Calculated properties

Formula  Space group  Case  Method  Calculated bandgap energy [eV]  measured
Mo3S4  R-3  -  HSE06  0.00  band gap = 0 eV (Mo6PbS8 type, a metal, no gap)
magnesium indium selenide  R-3m  -  HSE06  1.34  -
Cs2AgPdCl5  P4/mmm  -  HSE06  1.68  -
CaSbF7  P4_2/m  -  HSE06  6.45  -
thallium(I) fluoride  Pbcm  -  r²SCAN+rVV10  3.13  -
LuCu5S4  P2/m  -  r2SCAN  1.46  -
NaLiBeCl4  I-4  -  PBE  5.65  -
AcAsOSe2  P2_1/m  -  GW (G0W0@r²SCAN)  0.71  -
Na2TiSe3  C2/m  -  HSE06+D3  1.47  -
HgSe6Br2  C2/m  -  HSE06  1.87  -
NbCoSn  F-43m  -  HSE06 with spin-orbit coupling  1.41  -
Ba2CoO4  P2_1/c  -  r²SCAN+U  1.81  -
Mg2Ir2BeB  P3212  -  r2SCAN  0.00  -
LiBe4AlN4  P2/c  -  HSE06  5.46  -
Rb2S2  P-62m  -  HSE06  2.67  -
TlAlF4  I4/mcm  -  an optimally tuned hybrid with spin-orbit coupling  7.18  -
NaTaH4  P4/mmm  -  r2SCAN  0.00  -
CsClF2  I4/mcm  -  HSE06  5.38  -
Be2GaAsTe2  P3m1  -  HSE06  2.00  -
Ba2ZnF6  I4/mmm  -  PBE0  8.04  -
mercury(II) bromide iodide  P4_2mc  -  r²SCAN+D3  1.47  HgIBr (alloy, Cmc21): band gap = 2.7 eV (approximate absorption edge from UV-vis diffuse reflectance)
Tl2GeTe5  P4/mbm  -  HSE06  0.20  band gap = 0.17 eV (Seebeck curve shape)
Cs2Zn3S4  Ibam  -  r²SCAN+rVV10  3.49  -
AcSn2Br7  P2_1  -  HSE06  3.76  -
Th2CS2  P-3m1  -  r²SCAN+rVV10  0.85  -
Rb3SeBr  R-3m  -  HSE06  2.82  -
NbRuAs  Pnma  -  PBE  0.00  -
mercury(II) fluoride  Fm-3m  -  PBE  0.93  -
CsLuMgO3  Cmcm  -  G0W0 with spin-orbit coupling  5.82  -
scandium tantalate  I-4m2  -  an optimally tuned hybrid with spin-orbit coupling  4.98  -
NiPdF4  P-42_1m  -  r2SCAN  1.81  -
B9O  C2/m  start: r²SCAN  GW (G0W0@r²SCAN)  3.71  -